DFT results

Compound, Space group, Case, Theory, Volume [Å³ per atom], experiment
WAl3, No. 123, -, PET-OMat-S (machine-learned potential), 16.0, -
Li2ScGaTe4, No. 82, -, DFT (PBEsol), 31.1, -
Zr3Pt2, P-3m1, -, DFT (PBEsol), 20.9, -
Hf2TiN3, No. 139, -, HSE06 hybrid DFT, 11.0, -
Ba2SnS4, No. 40, -, HISS, 30.4, Ba2SnS4 (Pna21): volume = 29.54 Å³/atom (diffraction)
NaAgO2, No. 15, -, DFT-LDA, 13.9, -
Au7Pt, No. 225, -, PET-OMAD-S (machine-learned potential), 16.6, -
RhAl4, No. 166, -, r2SCAN meta-GGA, 15.3, -
TiCoAgCu, No. 99, at 4 GPa, DFT (PBEsol), 13.1, -
BaCuGe3, No. 107, -, rev-vdW-DF2, 22.3, -
wurtzite beryllium telluride, No. 186, -, vdW-DF3-opt1, 22.3, -
HfCu2, No. 191, +1.5% biaxial strain in the (0001) plane, r²SCAN+SOC, 15.0, -
aluminium nitride, No. 216, +3% biaxial strain in the (001) plane, PET-OMat-S (machine-learned potential), 11.0, unstrained AlN (P63mc): volume = 10.43 Å³/atom (diffraction)
Ga4AlN4As, I-4m2, at 10 GPa, r²SCAN-L, 12.4, -
palladium monogermanide, No. 198, -, HSE06 hybrid DFT, 15.6, PdGe (Pnma): volume = 15.75 Å³/atom (diffraction)
Ti2NbPd, No. 65, -, MACE-MPA-0 (machine-learned potential), 16.7, -